DFT results

crystal; space group; system; theory; remark; result; experiment
ordered MoS1.75Se0.25; P3m1, no. 156; -; GFN1-xTB (tight binding); doubtful: it relaxed to a cell whose proportions differ from the given one's by over 8%; "c13 11.16 GPa; c33 79.03 GPa; c44 6.72 GPa; Poisson's ratio (Voigt–Reuss–Hill average) 0.302"; -
low quartz (silica); -; biaxially strained by +0.5% in the (0001) plane; LAK; -; calculated direct band gap 6.806 eV; unstrained SiO2 (P42/mnm): optical gap = 8.75 eV (single crystal, 290 K, optical absorption threshold)